DFT results

compound, space group, system, theory, remark, result, measured
orthorhombic silver aluminium oxide, -, "Pb_Ag defect, substituted fraction x = 1/8", DFT (PBEsol), -, computed largest Eg near the Fermi energy 1.361 eV; computed E_LUMO − E_HOMO 0.000 eV, undoped AgAlO2 (Pna21): band gap 2.8 eV (powder)
cobalt metaborate, C2/c, "Sb_Co defect, Sb doping level: 12.5%", hybrid DFT (HSE06), not the ground state, computed largest Eg near the Fermi energy 1.669 eV; computed E_LUMO − E_HOMO 1.669 eV; total spin magnetic moment of the cell 20 μ_B; largest single-site spin moment (m_max) 2.711 μ_B, -
Hf2GeSiO8, C2, "neutral O vacancy (next to 1 Si), 24-atom cell", MS2, -, computed largest Eg near the Fermi energy 2.755 eV; computed E_LUMO − E_HOMO 2.755 eV, -
Cs2LiTlCl6, Fm-3m, -, DFT (PBEsol), -, computed largest Eg near the Fermi energy 3.118 eV; computed E_LUMO − E_HOMO 1.607 eV, -